First-principles data

* monoclinic AgCuPt2Rb2 (C2/m): r²SCAN ΔE_f 0.40 eV/atom
* orthorhombic Ga3BO6 (Pnma): r2SCAN+rVV10 magnetic moment 0.00 μ_B/atom
* tetragonal In2Ba3O6 (I4/mmm): HSE calculated band-gap energy 2.10 eV [experimental value: band gap = 2.8 eV (tetragonal, powder)]
* monoclinic Zr2TeO6 (P2_1/c): DD-RSH-CAM with spin-orbit coupling calculated band-gap energy 4.93 eV
* monoclinic Hf7NiO16 (C2/c): r²SCAN B_0 148 GPa
* RbKPdTeO5 (P21/m): r²SCAN mean atomic volume 15.1 Å³/atom
* orthorhombic CdSrTl2F6 (Pmma), ion: Mn2+, site: Sr: a hybrid's calculation of manganese's light (HSE06 ΔSCF on r2SCAN+U's structure, scaled to measurement) Mn²⁺ emission energy 2.18 eV
* orthorhombic OsY3O7 (Cmcm): r²SCAN magnetic moment 0.00 μ_B/atom
* PtCuBe2 (Fm-3m): r²SCAN magnetic moment 0.00 μ_B/atom
* schafarzikite-type MnSb2O4: r2SCAN+U mean atomic volume 16.5 Å³/atom
* tetragonal Re2W3Ta2Sc2 (I4/mmm): r2SCAN+rVV10 elastic shear modulus 98 GPa, modulus of elasticity 248 GPa
* tetragonal Al2BaC2 (I4/mcm): r²SCAN density 3.71 g cm⁻³, E_hull (compound itself excluded from the hull) 185 meV atom⁻¹, atomization energy per atom 4.93 eV/atom
* orthorhombic BeW4B4 (Cmcm): GGA-PBEsol B_0 332 GPa
* inverse spinel Al2NiO4 (P4_122): r2SCAN+U mean atomic volume 9.3 Å³/atom
* SnSb2Te (R3m): r2SCAN+rVV10 B_0 33 GPa
* orthorhombic Ir8Rh2Mn7V2 (Immm): r²SCAN mean atomic volume 13.6 Å³/atom
* tetragonal CuLiNaRbTe2 (P4mm), (114) slab: r2SCAN+rVV10 (remark: from the mean of two faces 0.3 eV apart; a learned potential puts a cut that couldn't be used 0.14 J/m² lower) semilocal EA 2.00 eV, semi-local DFT ionization potential (IP) 3.14 eV
* MnAl2 (C2/c), no spin: r²SCAN mean atomic volume 13.0 Å³/atom
* rhombohedral SmNaS2 (R-3m), point defect P(S): r2SCAN+rVV10, against HSE06's band edges (remark: 4f levels left out) donor transition level below the conduction band minimum 2.51 eV, acceptor transition level of the dopant relative to the valence-band maximum 1.30 eV, min(E_T − E_V, E_C − E_T) for the deepest defect level 1.30 eV
* chalcopyrite ZnGeP2 (I-42d): r²SCAN hydrogenic donor ionization energy E_D 37.8 meV, effective Bohr radius of a hydrogenic donor 15.4 Å, static relative permittivity ε_r screening a point charge 12.2
* orthorhombic Pt2Ni4W2V (Immm): r²SCAN B_0 273 GPa
* cubic Pd20Mg3Si6 (Fm-3m): r²SCAN elastic shear modulus 48 GPa, modulus of elasticity 130 GPa
* trigonal BiLiSeI2 (P3c1): r2SCAN+D4 density 5.24 g cm⁻³, E_hull (compound itself excluded from the hull) 48 meV atom⁻¹
* Ti4N5 (I4/m): r²SCAN density 4.74 g cm⁻³, E_hull (compound itself excluded from the hull) 43 meV atom⁻¹, atomization energy per atom 6.46 eV/atom, total DOS at the Fermi energy 0.22 per eV per atom
* tetragonal Hf2MgON2 (P4/nmm): r²SCAN density 10.65 g cm⁻³, E_hull (compound itself excluded from the hull) 99 meV atom⁻¹, atomization energy per atom 6.65 eV/atom, total DOS at the Fermi energy 0.22 per eV per atom
* orthorhombic Si3C3H4 (C222_1): DD-r2SCANH DD-r²SCANH E_g(min. direct) − E_g(fundamental) 0.00 eV
* K3Cu3P2 (R-3m): HSE calculated band-gap energy 2.09 eV
* BaGe (P212121), (001) surface: r²SCAN γ_surf 0.50 J m-2
* tetragonal In3AuAs2Te2 (P-4m2), face: (0 0 1): r2SCAN+rVV10 mean surface energy of the equilibrium morphology 0.28 J m-2, proportion of the equilibrium particle surface occupied by the dominant facet type 62 %, ECS flatness 3.64, elongation of the Wulff shape 1, equilibrium morphology sphericity 0.69, nanoparticle formation energy (size 5 nm) -0.200 eV/atom
* Er2Pt9Ga3 (Cmcm), (110) surface: r²SCAN (remark: on (110), C next to Pt, O to Er and Pt) energy barrier for dissociating gaseous CO2 on the surface (r²SCAN) 0.08 eV, r2SCAN E_act for CO2_ads dissociation 0.92 eV, r2SCAN saddle-point energy for CO2 dissociation 0.08 eV, adsorption energy ΔE_ads of CO2 dissociated into neighboring fragments, calculated with r2SCAN -0.16 eV
* monoclinic Zn3Tl2F8 (C2/m): r²SCAN magnetic moment 0.00 μ_B/atom
* monoclinic Sn3ZnO7 (P2/m), (100) slab: r²SCAN γ_surf 1.02 J m-2